Q: What does PBE+U give for Li8PbO6 (space group R-3)?
A: The calculated direct band gap is 2.769 eV.

Q: What does PBE0@PBE give for GaAlSb$_{2}$ (space group R3m)?
A: The calculated direct band gap is 1.472 eV.

Q: What does PBEsol0 give for calcium titanate (CaTiO$_{3}$) (space group Pm$\bar{3}$m) (on the lattice of SrTiO3)?
A: The calculated direct band gap is 4.406 eV.
In the lab, unstrained CaTiO3 (orthorhombic perovskite, Pnma) shows a smallest direct gap of 3.5 eV (Gamma-Gamma, approximate).

Task: estimate the PBE0 result for antiperovskite Ca3PbO (space group Pm-3m).
Answer: calculated direct band gap 1.040 eV

Task: estimate the PBEsol result for Na$_{5}$AgF$_{6}$ (space group P2/m) (+1.6% uniaxial strain along [100]).
Answer: calculated direct band gap 2.460 eV

Task: estimate the HSE06@PBE result for GaBNP (space group P$\bar{6}$m2) (+2.4% uniaxial strain along [11-20]).
Answer: calculated direct band gap 1.004 eV

Task: estimate the GW (G0W0@PBE) result for potassium niobate (KNbO$_{3}$) (space group Pm$\bar{3}$m).
Answer: calculated direct band gap 3.192 eV

Task: estimate the HSE06@PBE result for Mg2SnSiN4 (space group I-4).
Answer: calculated direct band gap 3.514 eV

Q: What does PBEsol give for a sheet of GeTaVS6 (+1.5% uniaxial strain in its plane, at right angles to a shortest lattice vector)?
A: The calculated direct band gap is 0.321 eV.

Task: estimate the PBE+D3 result for AlCl₃ (space group C2/m).
Answer: calculated direct band gap 5.215 eV

Q: What does HSE06@PBE give for Cd$_{2}$I$_{3}$Cl (space group R$\bar{3}$m) (+0.8% biaxial strain in the (0001) plane)?
A: The calculated direct band gap is 2.724 eV.

Task: estimate the LDA result for Ta$_{2}$Mo$_{2}$O$_{11}$ (space group R$\bar{3}$m) (+2.25% uniaxial strain along [11-20]).
Answer: calculated direct band gap 2.382 eV

Q: What does HSE06 give for InGaSSe (space group P3m1)?
A: The calculated direct band gap is 1.352 eV.

Q: What does HSE06@PBE give for Cs$_{2}$Pt$_{3}$S$_{2}$Se$_{2}$ (space group Fmm2) (-1.5% uniaxial strain along [100])?
A: The calculated direct band gap is 2.515 eV.

Task: estimate the HSE06@PBE result for Nowotny–Juza lithium zinc phosphide.
Answer: calculated direct band gap 2.671 eV

Task: estimate the PBE+D3(BJ) result for cinnabar-type HgSe (space group P3221) (+0.75% biaxial strain in the (0001) plane).
Answer: calculated direct band gap 0.736 eV
When unstrained HgSe (F-43m) is measured, the band gap is 0.0 eV (zero-gap material).

Q: What does HSE06@PBE give for Hf$_{3}$ZrO$_{8}$ (space group Amm2) (+1% uniaxial strain along [001])?
A: The calculated direct band gap is 6.535 eV.

Task: estimate the HSE06 result for molysite (ferric chloride) (space group R$\bar{3}$).
Answer: calculated direct band gap 3.061 eV and maximum atom-resolved spin moment 4.091 μ_B
In experiments on it, the ordered moment is 4.3 μB (for Fe, 4.2 K).

Task: estimate the LDA (VWN) result for CdMg2ZnS3Se (space group Cm) (+2.4% biaxial strain in the (001) plane).
Answer: calculated direct band gap 1.689 eV

Q: What does HSE06@PBE give for HfSn$_{3}$O$_{8}$ (space group Cmmm) (at 3 GPa)?
A: The calculated direct band gap is 2.713 eV.

Task: estimate the GW (G0W0@PBE) result for InGaAlAs$_{3}$ (space group P3m1).
Answer: calculated direct band gap 0.614 eV

Task: estimate the HSEsol result for SiSn (space group P6$_{3}$mc).
Answer: calculated direct band gap 0.628 eV

Q: What does r²SCAN give for magnesium niobate (MgNb$_{2}$O$_{6}$) (space group P$\bar{4}$2$_{1}$m) (+2.25% uniaxial strain along [110])?
A: The calculated direct band gap is 2.968 eV.
As measured, unstrained MgNb2O6 (Pbcn) has an optical gap of 4.2 eV (single crystal, 15 K, optical absorption edge).

Q: What does HSE06@PBE give for Ga$_{5}$AlN$_{6}$ (space group P3m1) (-2.4% biaxial strain in the (0001) plane)?
A: The calculated direct band gap is 3.583 eV.

Task: estimate the PBE result for cubic BaTiO3 (space group Pm-3m) (started as Pmmm).
Answer: calculated direct band gap 1.823 eV
In the lab, BaTiO3 (Pm-3m) shows a band gap of 3.41 eV (thermal gap from high-temperature equilibrium conductivity (above 600 C), conductivity minimum vs PO2).

Task: estimate the mBJ result for LaScAl$_{2}$O$_{6}$ (space group R32).
Answer: calculated direct band gap 4.536 eV

Q: What does HSE06@PBE give for HfP$_{2}$S$_{6}$ (space group Fdd2)?
A: The calculated direct band gap is 3.481 eV.

Task: estimate the HSE06@PBE result for high quartz (silica) (-1.2% biaxial strain in the (0001) plane).
Answer: calculated direct band gap 7.606 eV
Experiment gives unstrained SiO2 (P42/mnm) an optical gap of 8.75 eV (single crystal, 290 K, optical absorption threshold).

Q: What does PBE+D3(BJ) give for In$_{3}$GaSe$_{2}$S$_{2}$ (space group P3m1) (+3% biaxial strain in the (0001) plane, other dimensions held)?
A: The calculated direct band gap is 0.447 eV.

Task: estimate the GLLB-SC result for CuP2BiSe6 (space group P-31c).
Answer: calculated direct band gap 1.782 eV
When it is measured, the band gap is 1.2 eV (powder, 295 K, diffuse reflectance).

Q: What does HSE06 give for Ba$_{2}$TiSnO$_{6}$ (space group P4/mmm)?
A: The calculated direct band gap is 3.433 eV.

Q: What does HSEsol give for Cs$_{2}$SnBr$_{3}$I$_{3}$ (space group Fmm2)?
A: The calculated direct band gap is 1.324 eV.
As measured, Cs2SnBr3I3 (cubic, Fm-3m) has a band gap of 1.43 eV.